With HISS, we obtain for Au2 Sn1 Sr1 Zn1 (I-4m2) a calculated bandgap of 0.0 eV.
Calculations on a (110)-oriented film of Mg1 Mn1 Pt1 Rh1 (roughly 9 Å in thickness, outermost Mg sites occupied by Cd) with HSE06 yield a calculated bandgap of 0.0 eV.
With HSEsol, we obtain for a (010) film of Ba3Cu2O5 (about 8 Å thick (on the ordered crystal's own axes), with Ca for the outermost Ba) a calculated bandgap of 1.1 eV.
In experiments on bulk ZnTe (F-43m), the band gap is 2.39 eV (2 K). Calculations on the (11-20) surface of ZnTe (P6422) (9.2 Å film) with HISS yield a calculated bandgap of 1.5 eV.
Calculations on a (001)-oriented film of Pd1 Rh4 (around 14 Å thick, {110} surface in the parent cubic setting, substitutional Ir on the outermost Rh sites) with HISS yield a calculated bandgap of 0.0 eV.
Calculations on the (1 1 0) surface plane of Fe1 Mn3 Ni2 (P4/mmm) (4.0 Å slab) with PBEsol+DMFT yield a calculated bandgap of 0.0 eV.
With HSE06, we obtain for the (1 1 0) surface plane of Ag1 Ga1 Sc2 (P4/mmm) (11.7 Å slab) a calculated bandgap of 0.0 eV.
As measured, YScO3 (phase not stated) has a band gap of 5.8 eV (film, co-sputtered on Ge). Calculations on the (0 0 1) surface plane of orthorhombic perovskite yttrium scandate (10.8 Å slab) with r²SCAN yield a calculated bandgap of 4.0 eV.
With HISS+SOC, we obtain for an ultrathin sheet of At2 Pb1 (R-3m) (1L nanosheet) a calculated bandgap of 1.5 eV.
With HISS+SOC, we obtain for the (001) surface of BeTlBr3 (C2/m) (16.3 Å film) a calculated bandgap of 4.6 eV.
With HSE06, we obtain for Ag6 Ca3 Si5 Sn1 (Fmm2) a calculated bandgap of 0.0 eV.
Calculations on As1 S1 Sc3 Se1 (Imm2) with r2SCAN+rVV10 yield a calculated bandgap of 0.0 eV.
Calculations on the (1 0 0) surface plane of CsCaBr3 (cesium calcium bromide) (Cmcm) (8.6 Å slab) with HSE06 yield a calculated bandgap of 4.5 eV.
Calculations on a (100)-oriented film of MoB (molybdenum monoboride) (roughly 8 Å in thickness, outermost Mo sites occupied by Ta) with r²SCAN yield a calculated bandgap of 0.0 eV.
Calculations on Cl6 Mn1 Sn1 Tl2 (R-3) with HSE12 (remark: not the ground state) yield a calculated bandgap of 3.3 eV.
With HSE06+D3(BJ), we obtain for Pt2 S1 Se3 (P-3m1) (remark: doubtful) a calculated bandgap of 0.3 eV.